When ordered Ge$_{0.75}$Si$_{0.25}$ (space group R$\bar{3}$m, No. 166) (+1.5% isotropic strain within the (0001) plane) is calculated with Tersoff (force field), the lowest optical phonon frequency at Γ (imaginary shown as negative) is 74.48 cm⁻¹.
We ran HSE06@PBE on Hf1 O6 Pb2 Sn1 (space group I4/m, No. 87) (+1.6% isotropic strain within the (100) plane) and found that its calculated energy gap is 3.46 eV.
When Al1 Ga2 P3 (space group P3m1, No. 156) is calculated with DFT (LDA), the CBM effective mass is 0.37 m₀.
When Fe1 Mn1 Ni1 Pt1 (space group Pmm2, No. 25) (-1.5% isotropic strain within the (001) plane) is calculated with DFT-r2SCAN, the cell volume per atom is 13.0 Å3/atom.
We ran PET-MAD-S 1.6 (machine-learned potential) on HfTiO4 (space group P-4m2) (at 6 GPa) and found that its cell volume per atom is 10.2 Å3/atom.
We ran DFT-PBEsol on Co1 Ni3 Si4 (space group Pm, No. 6) (ε_[010] = +2%, uniaxial) and found that its average DOS within approximately ±0.2 eV of the Fermi level is 0.282 states/eV per atom.
We ran DFT-PBEsol on wurtzite AlP (space group P6$_3$mc, No. 186) (+1.12% [11$\bar{2}$0]/[0001] shear strain) and found that its lowest optical phonon frequency at Γ (imaginary shown as negative) is 97.87 cm⁻¹, its average electronic part of the relative permittivity is 8.409 and its mean long-wavelength refractive index is 2.900. In the lab, unstrained AlP (F-43m) shows an electronic permittivity of 7.54 and a refractive index of 3.03 (near the band-gap wavelength).
When B2 C1 Ta3 (space group Amm2, No. 38) is calculated with DFT-r2SCAN, the enthalpy of formation is -0.40 eV per atom.
We ran DFT-PBEsol on Hf1 O8 Ti2 Zr1 (space group C222, No. 21) (ε_[001] = +0.8%, uniaxial) (remark: doubtful) and found that its hole conductivity effective mass (directional harmonic mean) is 2.511 m₀.
When TaV2CN2 (space group Amm2) is calculated with PET-OMAD-S (machine-learned potential), the cell volume per atom is 9.3 Å3/atom.
When Mg1 O6 Sb2 (space group Cmmm, No. 65) is calculated with DFT-HSE06, the calculated lowest direct band-gap energy E$_{dir}$ is 2.158 eV. In experiments on Mg1 O6 Sb2 (P42/mnm), the optical gap is 4.3 eV (powder, optical).
When Au (space group Cmcm, No. 63) is calculated with EAM (force field) (remark: doubtful), the bulk modulus K is 169 GPa. In the lab, Au (fcc, Fm-3m) shows a bulk modulus of 167 GPa (298 K).
When Li6CoMnN4 (space group I222) is calculated with PET-OMat-S (machine-learned potential) (remark: without LO-TO splitting), the highest Γ-point phonon frequency is 640 cm⁻¹.
When Ba2 Ca1 Re1 S6 (space group I4/m, No. 87) is calculated with DFT-PBEsol, the cell volume per atom is 23.9 Å3/atom.
When IrPd2Ni5Si8 (space group Pm) (+0.75% uniaxial strain along [100]) is calculated with DFT-PBE, the calculated energy gap is 0.00 eV.
We ran PW91 on ordered Ni$_2$Ge$_{0.5}$Si$_{0.5}$ (space group P$\bar{6}$m2, No. 187) (at 12 gigapascals) and found that its average DOS within approximately ±0.2 eV of the Fermi level is 0.560 states/eV per atom.
When Ga4PAs3 (space group Cm) is calculated with AM05 (remark: doubtful: it includes the strain energy of another functional's geometry), the enthalpy of formation is -0.33 eV per atom.
We ran DFT (LDA) on Ca2SbH (space group P-6m2) (at 6 GPa) and found that its hole conductivity effective mass (directional harmonic mean) is 0.972 m₀.
When Se5 Ta1 V1 (space group Pm, No. 6) (at 4 gigapascals) is calculated with PET-OMat-S (machine-learned potential), the cell volume per atom is 22.8 Å3/atom.
We ran PET-OMAD-S (machine-learned potential) on Ag4 Na1 Sb2 (space group R$\bar{3}$m, No. 166) (remark: without LO-TO splitting) and found that its highest Γ-point phonon frequency is 155 cm⁻¹.
We ran DFT-r2SCAN on Sr2CdWO6 (space group Imm2) and found that its cell volume per atom is 13.9 Å3/atom.
We ran DFT-PBEsol on Mo6 Na1 Se8 (space group R$\bar{3}$, No. 148) (at 2 gigapascals) and found that its average DOS within approximately ±0.4 eV of the Fermi level is 0.549 states/eV per atom.
When Co1 Ge1 Pt3 Si3 (space group Pm, No. 6) (-1.5% isotropic strain within the (001) plane) is calculated with PET-OMat-S (machine-learned potential), the cell volume per atom is 14.6 Å3/atom.
When Hf1 O8 Ti1 V2 (space group Imm2, No. 44) is calculated with MACE-MPA-0 (machine-learned potential), the cell volume per atom is 11.1 Å3/atom.
When B2 Ga2 N3 P1 (space group Pmm2, No. 25) (at 4 gigapascals) is calculated with DFT (LDA), the average DOS within approximately ±0.2 eV of the Fermi level is 0.188 states/eV per atom.
When Al1 As1 B2 Sb2 (space group P3m1, No. 156) is calculated with PBE+D3(BJ), the CBM effective mass is 0.33 m₀.
We ran DFT (LDA) on CoAg4 (space group P-1) and found that its net magnetization is 0.00 μ_B/atom.
When MgPb (space group P4/mmm) (+1.2% biaxial strain in the (001) plane) is calculated with PBE+D3(BJ), the cell volume per atom is 25.2 Å3/atom.
We ran DFT (LDA) on InBPAs (space group R3m) and found that its C$_{44}$ is 45.74 GPa.
We ran GW (G0W0@PBE) on K1 Mg1 P1 (space group P4/nmm, No. 129) (under biaxial strain of -4.5% in the (110) plane, other dimensions fixed) and found that its calculated lowest direct band-gap energy E$_{dir}$ is 3.244 eV.
We ran DFT-PBE on Cs1 I5 Pb1 Sn1 (space group Fmmm, No. 69) and found that its cell volume per atom is 44.6 Å3/atom.
When HfTaC2 (space group P2/m) is calculated with LAK (remark: doubtful: it includes the strain energy of another functional's geometry), the enthalpy of formation is -0.92 eV per atom.